{"compound": "NbWCo6 intermetallic", "space_group": "P-6m2", "system": "(0001) plane strained biaxially by -2.4%", "method": "DFT (PBEsol)", "strain normal to the (0001) plane [%]": 1.556}
{"compound": "rock salt ZrN", "system": "(001) plane strained biaxially by -1.2%", "method": "r2SCAN meta-GGA", "volume [Å³/atom]": 11.8, "measured": "unstrained ZrN (Fm-3m): volume = 11.99 Å³/atom (diffraction)"}
{"compound": "AsSb", "space_group": "Cmc21", "method": "PW91", "remark": "doubtful", "density of states within about 0.2 eV of the Fermi level [states/eV per atom]": 0.098}
{"compound": "CdSn3Cu2O6 (cadmium tin copper oxide)", "space_group": "P4mm", "method": "r2SCAN meta-GGA", "density of states within about 0.4 eV of the Fermi level [states/eV per atom]": 0.228, "spin polarisation near the Fermi level [%]": -6.84}
{"compound": "2H-NbS2", "space_group": "P63/mmc", "method": "rev-vdW-DF2", "volume [Å³/atom]": 19.5}
{"compound": "PtNiCu3", "space_group": "P3m1", "system": "on the lattice of PtNiAl3", "method": "DFT-LDA", "remark": "doubtful", "density of states within about 0.2 eV of the Fermi level [states/eV per atom]": 0.780}
{"compound": "MgSiO3", "space_group": "C2/m", "system": "(100) plane strained biaxially by +3%", "method": "MACE-MPA-0 (machine-learned potential)", "energy relative to the unstrained cell [meV/atom]": 17.45, "mean in-plane stress, positive in tension [GPa]": 8.670}
{"compound": "ThSn intermetallic", "space_group": "Pm-3m", "method": "DFT (PBEsol)", "formation energy [eV/atom]": -0.46}
{"compound": "GeSi3O8", "space_group": "Immm", "method": "r2SCAN meta-GGA", "volume [Å³/atom]": 8.2}
{"compound": "ZrTi2 intermetallic", "space_group": "P6/mmm", "method": "DFT (PBE)", "volume [Å³/atom]": 19.4}
{"compound": "Mo4Ge3Sn", "space_group": "R3m", "method": "SCAN", "remark": "doubtful: it includes the strain energy of another functional's geometry", "formation energy [eV/atom]": 0.35}
{"compound": "Sn2SeTe", "space_group": "P4/mmm", "system": "at a pressure of 1.5 GPa", "method": "r2SCAN meta-GGA", "elastic constant C44 [GPa]": 17.01, "Poisson's ratio (Hill average)": 0.257, "longitudinal speed of sound in a polycrystal [km/s]": 3.885, "transverse speed of sound in a polycrystal [km/s]": 2.222, "elastic Debye temperature [K]": 239.1}
{"compound": "PtRhCu2 intermetallic", "space_group": "R3m", "method": "DFT (PBEsol)", "formation energy [eV/atom]": 0.01}
{"compound": "ScInAl2As4 (scandium indium aluminum arsenide)", "space_group": "P3m1", "system": "(0001) plane strained biaxially by +1.5%", "method": "DFT-LDA", "volume [Å³/atom]": 25.3}
{"compound": "HfTiS6 (hafnium titanium sulfide)", "system": "sheet, biaxially strained in plane by -1%", "method": "DFT (PBEsol)", "remark": "doubtful", "ionization energy [eV]": 5.63}
{"compound": "Cs2CuInBr6", "space_group": "P4/mmm", "method": "SevenNet-l3i5 (machine-learned potential)", "elastic constant C44 [GPa]": 11.32}